Computed values

Task: estimate the r2SCAN result for Ta3TiSi8 in C222 (-2.4% uniaxial strain along [010]).
Answer: density of states within about 0.4 eV of the Fermi energy 0.270 states/eV per atom, ΔE vs. the undeformed cell 9.135 meV per atom and uniaxial normal stress (compression negative) -8.956 GPa

Q: What does PBEsol give for Ta2Nb4AsP5 in Cm (+2% uniaxial strain along [010], other dimensions held)?
A: The ΔE vs. the undeformed cell is 6.397 meV per atom and the uniaxial normal stress (compression negative) is 6.601 GPa.

Q: What does PBEsol give for ScNbO4 in Cmmm?
A: The average volume per atom is 12 Å³ per atom.

Q: What does LDA give for TiTaNbN3 in No. 15?
A: The formation enthalpy is -1.9 eV/atom.

Q: What does PET-OMAD-S+D3(BJ) (machine-learned potential) give for high cristobalite (SiO2) (+2% biaxial strain parallel to (110))?
A: The average volume per atom is 17 Å³ per atom.
When unstrained SiO2 (Fd-3m) is measured, the volume is 15.04 Å³/atom (diffraction).

Task: estimate the r2SCAN result for cubic BaFeO3.
Answer: density of states within about 0.2 eV of the Fermi energy 0.131 states/eV per atom, spin polarization near EF 71.12 % and maximum spin magnetic moment on a single atom 3.454 Bohr magnetons

Q: What does AM05 give for CO2 in P6222 (at 9 GPa)?
A: The average volume per atom is 8 Å³ per atom.
In the lab, CO2 (Pa-3) at ambient pressure shows a volume of 14.82 Å³/atom (150 K, diffraction).

Task: estimate the PBEsol result for Cd2InSbO2 in No. 139 (pressure: 2.5 GPa).
Answer: density of states within about 0.2 eV of the Fermi energy 0.125 states/eV per atom

Task: estimate the PBE+D3(BJ) result for In2B4N3P3 in Amm2 (at 2 GPa).
Answer: maximum distance from In to its first-shell neighbors 2.214 Å and volumetric change -5.003 %

Q: What does MACE-MPA-0+D3(BJ) (machine-learned potential) give for LiH in Fm-3m (-1% biaxial strain in the (111) plane)?
A: The ΔE vs. the undeformed cell is 0.761 meV per atom and the ⟨σ∥⟩ (tension positive) is -1.692 GPa.

Task: estimate the Stillinger-Weber (force field) result for ordered Hg0.5Zn0.5Se0.5Te0.5 in No. 160 ([0001] axis strained uniaxially by -3%).
Answer: frequency of the lowest Γ-point optical mode (negative values denote imaginary frequencies) 56.55 cm⁻¹

Task: estimate the PBE result for a sheet of C.
Answer: WF 4.3 eV

Q: What does PBE give for Cr3CuZn4 in No. 229?
A: The average volume per atom is 14 Å³ per atom.

Q: What does PBE+D3(BJ) give for LiAsBr4 in No. 12?
A: The B0 is 17 GPa.

Task: estimate the r2SCANh result for Sr2TiSnO6 in No. 87 ([100] axis strained uniaxially by +1.6%).
Answer: computed minimum direct band gap 4.391 eV

Q: What does SevenNet-l3i5 (machine-learned potential) give for HfGe2SiO8 in No. 3?
A: The B0 is 215 GPa.

Q: What does r2SCAN give for Pb3HfNb2O9 in No. 65 (+1% biaxial strain parallel to (001))?
A: The density of states within about 0.4 eV of the Fermi energy is 0.307 states/eV per atom, the ΔE vs. the undeformed cell is 2.954 meV per atom and the ⟨σ∥⟩ (tension positive) is 3.572 GPa.

Task: estimate the PBE+D3(BJ) result for hcp Ag (+1.5% biaxial strain parallel to (0001)).
Answer: density of states within about 0.2 eV of the Fermi energy 0.290 states/eV per atom, average vF 12.96 10⁵ m/s and ⟨σ∥⟩ (tension positive) 2.714 GPa

Task: estimate the PET-OMAD-S (machine-learned potential) result for Sr2Hf2SiCl5 in No. 71.
Answer: average volume per atom 24 Å³ per atom

Task: estimate the r2SCAN result for alpha-NiS in No. 194.
Answer: frequency of the lowest Γ-point optical mode (negative values denote imaginary frequencies) 96.61 cm⁻¹

Q: What does HSE06@PBE give for PbCdGeS4 in No. 82?
A: The computed minimum direct band gap is 3.129 eV.

Q: What does r2SCAN give for Ga2AlPAs2 in No. 156?
A: The formation enthalpy is -0.5 eV/atom.

Task: estimate the PBEsol result for Mo4CoPtNi2 in No. 123 (fixed Fe4CoPtNi2 cell).
Answer: computed band-gap energy 0.0 eV

Task: estimate the LDA result for H4SnN2F2 in No. 12 (+1.5% shear deformation between [001] and [010]).
Answer: me* 0.39 m_0